{"formula": "ZnFePO5", "sg": "P-1, No. 2", "xc": "PBEsol", "theoretical widest gap near the Fermi level [eV]": 0.250, "theoretical gap between filled and empty levels [eV]": 0.000}
{"formula": "Sn3PtS4Se4", "sg": "P1, No. 1", "case": "neutral missing Se atom (VSe) (site 1 of 4), supercell of 24 atoms", "xc": "r2SCAN+rVV10", "theoretical widest gap near the Fermi level [eV]": 0.791, "theoretical gap between filled and empty levels [eV]": 0.791}
{"formula": "rutile (TiO2)", "experiment": "band gap = 3.1 eV (rutile)", "xc": "PBEsol+SOC", "theoretical widest gap near the Fermi level [eV]": 1.823, "theoretical gap between filled and empty levels [eV]": 1.823}
{"formula": "delafossite AgInO2", "sg": "R-3m, No. 166", "experiment": "band gap = 2.1 eV (3-layer polytype, powder, diffuse reflectance)", "xc": "N12-SX", "theoretical widest gap near the Fermi level [eV]": 1.676, "theoretical gap between filled and empty levels [eV]": 1.676}
{"formula": "K3H2F", "sg": "I4/mmm", "case": "O substituting for F, 1 in 9", "xc": "LDA", "theoretical widest gap near the Fermi level [eV]": 3.584, "theoretical gap between filled and empty levels [eV]": 0.000}
{"formula": "ordered In0.625Al0.375As", "sg": "Pm, No. 6", "case": "neutral missing Al atom (VAl) (site 3 of 3), supercell of 32 atoms", "xc": "HSE06", "theoretical widest gap near the Fermi level [eV]": 0.911, "theoretical gap between filled and empty levels [eV]": 0.000}
{"formula": "NiCuC4N4", "case": "sheet", "xc": "HSE06", "remark": "doubtful: a hybrid seldom loses a moment, so this one has probably kept a false state from its start", "theoretical widest gap near the Fermi level [eV]": 2.652, "theoretical gap between filled and empty levels [eV]": 0.313, "largest spin moment on one atom [μB]": 0.000}
{"formula": "Ga2Si2O7", "sg": "C2/m, No. 12", "case": "Pb incorporated on the Ga sublattice (PbGa), 1 in every 8 substituted", "xc": "r2SCAN+rVV10", "theoretical widest gap near the Fermi level [eV]": 2.712, "theoretical gap between filled and empty levels [eV]": 0.349}
{"formula": "RaHfS3", "sg": "Pm, No. 6", "xc": "HSE06", "theoretical widest gap near the Fermi level [eV]": 1.467, "theoretical gap between filled and empty levels [eV]": 1.467}
{"formula": "tavorite VPO4F", "xc": "HSE06", "remark": "doubtful", "theoretical widest gap near the Fermi level [eV]": 2.834}
{"formula": "SO3", "sg": "P21/c, No. 14", "xc": "PBEsol0", "theoretical widest gap near the Fermi level [eV]": 8.230, "theoretical gap between filled and empty levels [eV]": 8.230}
{"formula": "Ga2AlBAs4", "sg": "Cm", "case": "neutral As vacancy (site 4 of 4), 48-atom cell", "xc": "HSE06", "theoretical widest gap near the Fermi level [eV]": 0.438, "theoretical gap between filled and empty levels [eV]": 0.000}
{"formula": "Zn3Ta2O8", "sg": "C2/c, No. 15", "case": "S incorporated on the O sublattice (SO) (site 4 of 4), 1 in every 16 substituted", "experiment": "undoped Zn3Ta2O8 (C2/c): band gap = 4.5 eV (powder, UV-Vis diffuse reflectance)", "xc": "r²SCAN", "theoretical widest gap near the Fermi level [eV]": 3.199, "theoretical gap between filled and empty levels [eV]": 3.199}
{"formula": "Bi2Ge3O9", "sg": "P63/m", "case": "Se substituting for Ge, 1 in 6", "xc": "DSH", "theoretical widest gap near the Fermi level [eV]": 5.456, "theoretical gap between filled and empty levels [eV]": 5.456}
{"formula": "Li2TaO3", "sg": "C2/m, No. 12", "xc": "HSEsol", "theoretical widest gap near the Fermi level [eV]": 2.781, "theoretical gap between filled and empty levels [eV]": 1.389}
{"formula": "Al7P2As3Sb2", "sg": "R3m", "xc": "r2SCAN+D3(BJ)", "theoretical widest gap near the Fermi level [eV]": 0.634, "theoretical gap between filled and empty levels [eV]": 0.634}